Simulation summary

Pd2GeSi (#11), +2.25% (010) biaxial strain by DFT-PBEsol → volume 15.3 Å³/atom
In3Ni (#221) by DFT (LDA) → volume 18.8 Å³/atom
CSi9 (I-4) by DFT-PBEsol → volume 17.6 Å³/atom
SnPbSSe (#160), -2% (0001) biaxial strain by PET-MAD-S 1.6 (machine-learned potential) → volume 26.8 Å³/atom
Hf3ZrS5Se3 (Pm), +3% uniaxial strain along [100] by PET-OMAD-S+D3(BJ) (machine-learned potential) → volume 21.5 Å³/atom
HfZrCN (P1) by MACE-MPA-0 (machine-learned potential) → volume 12.4 Å³/atom
defect stannite zinc indium selenide (#121) by MACE-MPA-0 (machine-learned potential) → volume 28.8 Å³/atom [measured: ZnIn2Se4 (I-4): volume 26.60 Å³/atom (diffraction)]
boron subphosphide (#166), 3 GPa by WC → volume 8.8 Å³/atom
Al2B4N5Sb (Cm) by r²SCAN+rVV10 (remark: doubtful: the cells may differ in a second way, such as a distortion that only some of them made, so their differences needn't come from the stated change) → volume 9.8 Å³/atom
SnSi7Ge8 (#6), +2% (100) biaxial strain by DFT-PBEsol → volume 22.6 Å³/atom
B2 ZnTi (#221) by BLYP → volume 15.9 Å³/atom
fcc copper, +1.6% (001) biaxial strain by CHGNet 0.3.0 (machine-learned potential) → volume 11.9 Å³/atom [measured: unstrained Cu (Fm-3m): volume 11.50 Å³/atom (diffraction)]
BST50 (#160), -1% (0001) biaxial strain by PBEsol+SOC → volume 12.1 Å³/atom
In2GaTe2Se (Immm), +3% uniaxial strain along [010] by PET-MAD-S 1.6 (machine-learned potential) → volume 27.6 Å³/atom
greenockite (cadmium sulfide) by DFT (LDA) → volume 24.4 Å³/atom [measured: volume 25.12 Å³/atom (diffraction)]
MoWSTe3 (#156), -2.4% (0001) biaxial strain by rev-vdW-DF2 → volume 22.4 Å³/atom
Ta3Mo (P2/m) by rev-vdW-DF2 → volume 17.3 Å³/atom
NbTaPdS6 (#8) by PBE+D3(BJ) → volume 18.5 Å³/atom
PdPtTe4 (#10), -1% (001) biaxial strain by DFT-PBEsol → volume 23.8 Å³/atom
Al3YLa2O9 (#123), +1.5% (001) biaxial strain by MACE-MPA-0 (machine-learned potential) → volume 11.0 Å³/atom
Ge2STe (#8), +2.4% strain applied along the [100] axis by SevenNet-0 (machine-learned potential) (remark: doubtful: it relaxed to a cell whose proportions differ from the given one's by over 8%) → volume 27.1 Å³/atom
beta-silicon nitride by DFT (LDA) → volume 10.3 Å³/atom [measured: volume 10.39 Å³/atom (150 K, diffraction)]
BiSeI (Pnma) by DFT-PBE → volume 33.8 Å³/atom [measured: volume 32.34 Å³/atom (293 K, diffraction)]
PdFeSi4 (#166) by DFT-r2SCAN → volume 14.2 Å³/atom
WMoCo6 (P-6m2), at 20 GPa by DFT-r2SCAN (remark: doubtful) → volume 10.6 Å³/atom
NaKH2S2 (#6) by DFT-r2SCAN → volume 20.5 Å³/atom
PbSnSi2Ge4 (#82), -1% (001) biaxial strain by DFT (LDA) → volume 23.7 Å³/atom
rutile nickel fluoride by DFT-PBEsol → volume 10.9 Å³/atom [measured: volume 11.11 Å³/atom (diffraction)]
Sn7Ge3Si2 (P3m1), -2.4% uniaxial strain along [1-100] by PET-MAD-S 1.6+D3(BJ) (machine-learned potential) → volume 28.8 Å³/atom
ZrTaSi2 (Pmc21) by DFT-r2SCAN → volume 16.3 Å³/atom
cubic cesium tin bromide by DFT (LDA) → volume 36.8 Å³/atom
HfSn2S6 (#164), -3% (0001) biaxial strain by PET-OMAD-S+D3(BJ) (machine-learned potential) → volume 20.0 Å³/atom